DFT results

According to OFR2, Fe1 Sc2 Ta1 (Imm2) has an average volume per atom of 17.8 Å3/atom.
According to rev-vdW-DF2, Sc6S2Se2Te5 (C2/m) (at 0.5 GPa) has an average volume per atom of 26.4 Å3/atom.
At the N12 level, V3 Zn2 (I4/mmm) (uniaxial strain ε = +1.5% along [110]) shows an average volume per atom of 13.2 Å3/atom.
At the r2SCAN+rVV10 level, Cu1 Pd1 S6 Sn2 (Cm) shows an average volume per atom of 23.0 Å3/atom.
At the r2SCAN level, Ge2 Hf2 Ir1 (P4/mbm) shows an average volume per atom of 17.0 Å3/atom.
At the r2SCAN level, Ca4 Ir2 N4 Pt1 Ti1 (Fmmm) shows an average volume per atom of 16.3 Å3/atom.
Experimentally, unstrained PbO (P4/nmm) has a volume of 19.83 Å³/atom (295 K, diffraction). At the rVV10 level, α-PbO (P4/nmm) (uniaxial strain ε = -2% along [100]) shows an average volume per atom of 20.8 Å3/atom.
According to PBEsol+D3(BJ), Ga2 In1 S3 (C2/m) has an average volume per atom of 21.6 Å3/atom.
According to SevenNet-l3i5 (machine-learned potential), Ag1 Au3 In2 Sn3 (P3m1) has an average volume per atom of 24.6 Å3/atom.
According to SevenNet-0 (machine-learned potential), Co2 Mn1 Pb1 (Fm-3m) (uniaxial strain ε = -0.75% along [001]) has an average volume per atom of 14.2 Å3/atom.
According to r2SCAN+rVV10, ordered Hf1.5Ti1.5Ir (R32) has an average volume per atom of 17.2 Å3/atom.
At the SevenNet-l3i5 (machine-learned potential) level, Ag2 S4 Si1 Zn1 (I-4) ((001) in-plane biaxial strain of -3%) shows an average volume per atom of 21.0 Å3/atom.